According to DFT-LDA, In3BN4 in No. 156 has a V/N of 12.7 Å³/atom.

At the r2SCAN meta-GGA level, Pt2Pd2GeSi in Cm (+1.2% uniaxial strain along [010]) shows a V/N of 16.0 Å³/atom.

According to DFT (PBEsol), TiMo2 in No. 139 has a V/N of 15.3 Å³/atom.

According to r2SCAN meta-GGA, TlSe-type InGaSe2 in No. 140 (-4.5% biaxial strain in the (100) plane) has a V/N of 24.8 Å³/atom.

At the SevenNet-0 (machine-learned potential) level, SrPbO3 in No. 221 shows a V/N of 15.8 Å³/atom. Measurements on SrPbO3 (Pnma) find a volume of 14.54 Å³/atom (diffraction).

At the DFT (PBE) level, Sr3Fe8B6 in No. 69 shows a V/N of 12.4 Å³/atom.

According to DFT (PBEsol), Sr2HfZrO6 in No. 123 has a V/N of 13.9 Å³/atom.

According to DFT (PBEsol), Ru2CoNiAl4 in No. 65 (-1% biaxial strain in the (001) plane) has a V/N of 12.3 Å³/atom.

According to GFN1-xTB (tight binding), ZrTiSe4 in I-4m2 (+3% biaxial strain in the (001) plane) has a V/N of 24.2 Å³/atom. Measurements on unstrained ZrTiSe4 (P2/m) find a volume of 23.13 Å³/atom (diffraction).

According to DFT (PBE), Ge5Si9 in No. 160 (-1.5% uniaxial strain along [0001]) has a V/N of 21.3 Å³/atom.

At the DFT (PBEsol) level, sinoite (Si2N2O) shows a V/N of 12.0 Å³/atom. In the lab, it shows a volume of 11.76 Å³/atom (diffraction).

According to EAM (force field), WPt3 in No. 139 (-2.25% biaxial strain in the (001) plane) has a V/N of 15.8 Å³/atom.

According to DFT (PBEsol), SrPbTi2O6 in No. 123 has a V/N of 11.9 Å³/atom.

At the PBE+D3(BJ) level, CdSnO2 in No. 99 shows a V/N of 17.0 Å³/atom.

According to DFT-LDA, Li2AuAgSn2 in No. 187 has a V/N of 18.4 Å³/atom.

According to GFN1-xTB (tight binding), In4GaAlN6 in No. 8 (-1.2% uniaxial strain along [100]) has a V/N of 15.5 Å³/atom.

At the DFT (PBEsol) level, MnFeCo3Ni3 in No. 99 (+3% uniaxial strain along [001]) shows a V/N of 10.6 Å³/atom.

At the DFT (PBEsol) level, fcc Co shows a V/N of 10.3 Å³/atom. Experiment gives it a volume of 11.13 Å³/atom (291 K, diffraction).

According to MACE-MPA-0 (machine-learned potential), KBiZr2O6 in No. 225 has a V/N of 14.6 Å³/atom.

At the EAM (force field) level, Co3Pb2 in No. 166 (remark: doubtful: it relaxed to a cell whose proportions differ from the given one's by over 8%) shows a V/N of 18.3 Å³/atom.

At the DFT (PBE) level, Ga2B3N3P2 in Cm (at 15 GPa) shows a V/N of 9.7 Å³/atom.

According to SevenNet-l3i5 (machine-learned potential), YScTa2O8 in No. 3 (-1.6% biaxial strain in the (001) plane) has a V/N of 12.3 Å³/atom.

At the PET-MAD-S 1.6 (machine-learned potential) level, Si2CGe in No. 115 (-2% uniaxial strain along [100]) shows a V/N of 14.8 Å³/atom.

At the PET-OMat-S (machine-learned potential) level, wurtzite BeS (at 10 GPa) shows a V/N of 13.3 Å³/atom.

According to DFT (PBE), Ni3Al4 in C2/m has a V/N of 14.4 Å³/atom.

At the DFT-LDA level, Sb2Te3 in No. 166 (-1.5% biaxial strain in the (0001) plane) shows a V/N of 30.6 Å³/atom. When unstrained Sb2Te3 (R-3m) is measured, the volume is 31.24 Å³/atom (diffraction).

At the revPBE level, C15 Laves phase TaV2 shows a V/N of 15.4 Å³/atom. In the lab, it shows a volume of 15.29 Å³/atom (diffraction).

At the revPBE level, HgZn2SeTe2 in No. 156 (at 6 GPa) shows a V/N of 27.2 Å³/atom.

At the r2SCAN meta-GGA level, Si5C3Ge2 in No. 44 shows a V/N of 13.9 Å³/atom.

At the DFT (PBE) level, PtNi3Si4 in No. 26 (-1.5% biaxial strain in the (001) plane) shows a V/N of 12.8 Å³/atom.

At the r2SCAN+rVV10 level, NiFeSe2 in No. 115 (remark: not the ground state; doubtful) shows a V/N of 19.4 Å³/atom.

According to r2SCAN meta-GGA, CeCdCuO4 in No. 107 (+0.5% uniaxial strain along [110]) has a V/N of 12.6 Å³/atom.